Computed values

optB88-vdW run on AlScN2 (#33), (100) biaxial strain, ε = -2.25% finished: harmonic average of the effective mass of holes over crystal directions = 0.691 m_0
HSE06 run on ZnCdO2 (#115) finished: theoretical energy gap = 1.45 eV
PBE run on PbGeZr2O6 (#123) (remark: doubtful) finished: conduction-band effective mass = 0.28 m_0
PBE run on Ti3P2S3 (P-62m), -0.5% biaxial strain in the (0001) plane finished: cell volume per atom = 16.8 Å³ per atom
PBEsol run on SnSiC2 (#186) finished: crystal density = 5.439 g/cc, average nearest-neighbor distance ⟨d_NN⟩ = 1.951 Å, a-axis lattice constant = 3.320 Å, cell length c = 10.92 Å, average of the 4 shortest interatomic distances from the Sn site = 2.120 Å
PBEsol run on copper indium oxide (#156) finished: a-axis lattice constant = 3.434 Å, cell length c = 5.342 Å, crystal density = 6.403 g/cc, average nearest-neighbor distance ⟨d_NN⟩ = 2.059 Å, min. O–1NN distance = 2.005 Å, largest O–ligand distance in the first coordination shell = 2.186 Å
PBEsol run on Mn2SSe (#156) finished: highest spin magnetic moment among all atomic sites = 4.329 μ_B
rev-vdW-DF2 run on NbSn2S6 (P-3m1), at 3 GPa finished: cell volume per atom = 20.2 Å³ per atom
r²SCAN run on B2 GaNi (#221) finished: formation energy = -0.38 eV/atom; vs experiment: formation enthalpy -89.7 kJ/mol, or -0.465 eV per atom (give or take 0.02, by high-temperature direct synthesis calorimetry)
PBE run on GaCu2BS4 (#82) finished: cell volume per atom = 16.7 Å³ per atom
PBEsol run on FeGaO3 (R32) (remark: not the ground state) finished: formation energy = -1.49 eV/atom
PET-OMAD-S (machine-learned potential) run on Ni3S2 (R32) finished: cell volume per atom = 12.8 Å³ per atom; vs experiment: volume 13.50 Å³/atom (diffraction)